DFT results

Within DFT-PBEsol, LaCuO2 (P6_3/mmc) (+1% biaxial strain in the (0001) plane) is found to have an energy relative to the unstrained cell of 1.583 meV/atom and a mean in-plane stress, positive in tension of 1.704 GPa. Within DFT (r2SCAN), In4As2PSb (I-4) (+1% biaxial strain in the (001) plane) is found to have a lattice constant a of 6.232 Å, a lattice constant c of 12.19 Å, a density of 5.344 g/cm³, a mean distance to the nearest neighbour of 2.640 Å, a shortest distance from In to its first shell of neighbours of 2.598 Å and a longest distance from In to its first shell of neighbours of 2.800 Å. K2CaCdBi2 (P-4m2) was studied in hybrid DFT (HSE06), where its calculated band gap equals 0.66 eV. Within HSE06+D3(BJ), β-V2O5 (P21/m) (-2.4% biaxial strain in the (001) plane) is found to have a calculated smallest direct gap of 3.327 eV, an energy relative to the unstrained cell of 11.21 meV/atom and a mean in-plane stress, positive in tension of -6.742 GPa. In experiments on unstrained V2O5 (Pmmn), the smallest direct gap is 2.3 eV (powder, diffuse reflectance). Within DFT (r2SCAN), CaNi2Sn2O7 (I4/mmm) (remark: not the ground state) is found to have a lowest optical phonon at the zone centre (negative if imaginary) of -116.6 cm⁻¹. Within DFT-PBEsol, InBSb2 (C222) is found to have a bulk modulus of 53 GPa. VIrRh (P6_3/mmc) was studied in DFT (LDA), where its density of states within about 0.2 eV of the Fermi level equals 0.875 states/eV per atom. CaBe2PAs (I4mm) was studied in hybrid DFT (HSE06), where its volume equals 16.5 Å³/atom. TaWV2Ge2 (P4mm) was studied in DFT (r2SCAN), where its density of states within about 0.2 eV of the Fermi level equals 0.654 states/eV per atom. Within DFT (LDA), SiGe7 (P-4m2) (-1% uniaxial strain along [110]) is found to have a lowest optical phonon at the zone centre (negative if imaginary) of 67.43 cm⁻¹. Within G0W0+BSE, SrCa5O6 (C2/m) is found to have a refractive index at 589 nm with excitons of 1.936. SrThCl6 (R-3) (+1.5% shear strain between [11-20] and [0001]) was studied in DFT-PBEsol, where its energy relative to the unstrained cell equals 0.217 meV/atom and its shear stress equals 0.144 GPa. Sn4GeSe5 (R-3m) was studied in DFT-PBEsol, where its lowest optical phonon at the zone centre (negative if imaginary) equals -31.71 cm⁻¹. Within AM05, Ti3Sn (P4/mmm) is found to have a volume of 17.3 Å³/atom. Li2VI3F (Immm) was studied in hybrid DFT (HSE06), where its calculated band gap equals 2.53 eV. SnGe2SiO8 (P-4) was studied in hybrid DFT (HSE06), where its calculated smallest direct gap equals 5.254 eV. H3OI (R3m) (on the lattice of H3OBr) was studied in DFT (LDA) (remark: doubtful: it relaxed to a cell whose proportions differ from the given one's by over 8%), where its lowest optical phonon at the zone centre (negative if imaginary) equals 219.7 cm⁻¹. Within hybrid DFT (HSE06), Be2ZnCdS4 (Pc) is found to have a mean distance from the S site to its 4 nearest neighbours of 2.280 Å. Within hybrid DFT (HSE06), Ti3VC2Sn2 (P3m1) (remark: doubtful: it includes the strain energy of another functional's geometry) is found to have a formation energy of -0.73 eV/atom. Within hybrid DFT (HSE06), Li2NaInCl6 (R3) (-1.6% biaxial strain in the (10-10) plane) is found to have a lattice constant c of 17.80 Å, a density of 2.754 g/cm³, a mean distance to the nearest neighbour of 2.508 Å, a shortest distance from Na to its first shell of neighbours of 2.690 Å, a longest distance from Na to its first shell of neighbours of 2.908 Å and a strain normal to the (10-10) plane of 1.390 %. Mn4Pt3Ni (P4/mmm) was studied in MACE-MPA-0 (machine-learned potential), where its shear modulus (Hill average) equals 62.23 GPa, its Young's modulus (Hill average) equals 167.5 GPa, its elastic constant C11 equals 236.9 GPa, its elastic constant C12 equals 124.3 GPa, its elastic constant C13 equals 174.0 GPa and its elastic constant C33 equals 218.4 GPa. BaAg2GaSn (Imm2) was studied in DFT-PBEsol, where its bulk modulus equals 57 GPa. Within hybrid DFT (HSE06), Li3Tl (Fm-3m) (+0.5% biaxial strain in the (111) plane) is found to have a lowest optical phonon at the zone centre (negative if imaginary) of 180.1 cm⁻¹. YZrCu2Sn2 (P-6m2) was studied in DFT-PBEsol, where its volume equals 19.7 Å³/atom.